DFT results

We ran r2SCAN meta-GGA on Al<sub>2</sub>Sc<sub>3</sub>Zn (P4/mmm, #123) (under biaxial strain of +1.5% in the (110) plane) and found that its lowest optical phonon at the zone centre (negative if imaginary) is 114.3 cm⁻¹.
We ran SCAN+rVV10 on Rh (Fm-3m) and found that its calculated band gap is 0.00 eV. In experiments on it, the band gap is 0 eV (a metal, no gap).
We ran AM05 on Na<sub>2</sub>O<sub>4</sub>PTl (I-42m, #121) and found that its shear modulus (Hill average) is 13.75 GPa, its Young's modulus (Hill average) is 37.79 GPa, its elastic constant C11 is 103.3 GPa, its elastic constant C12 is 30.26 GPa and its elastic constant C13 is 39.70 GPa.
We ran r2SCAN meta-GGA on BaO<sub>6</sub>Pt<sub>3</sub> (Cmmm, #65) and found that its elastic Debye temperature is 323.3 K.